{"compound": "NaLaTi2O6", "space_group": "P4/mmm", "method": "mBJ", "remark": "doubtful", "orientationally averaged effective hole mass (harmonic average) [m0]": 1.659}
{"compound": "Sn4S3Se", "space_group": "Amm2", "method": "GW (G0W0 from HSE06)", "calculated bandgap energy [eV]": 0.7, "measured": "SnS0.75Se0.25 (alloy, orthorhombic, Pnma): smallest direct gap 1.2 eV (film, UV-Vis transmission)"}
{"compound": "Lu5Se4S", "space_group": "I4/mmm", "method": "OFR2", "remark": "doubtful: it includes the strain energy of another functional's geometry", "formation energy from the elements [eV per atom]": -1.7}
{"compound": "Be2F3I", "space_group": "Cm", "method": "HSE06+BSE", "binding energy E_bind of the lowest momentum-direct exciton [eV]": 1.512, "first bright exciton energy EX [eV]": 4.763, "real part of the complex refractive index at 589 nm with excitonic effects": 1.645}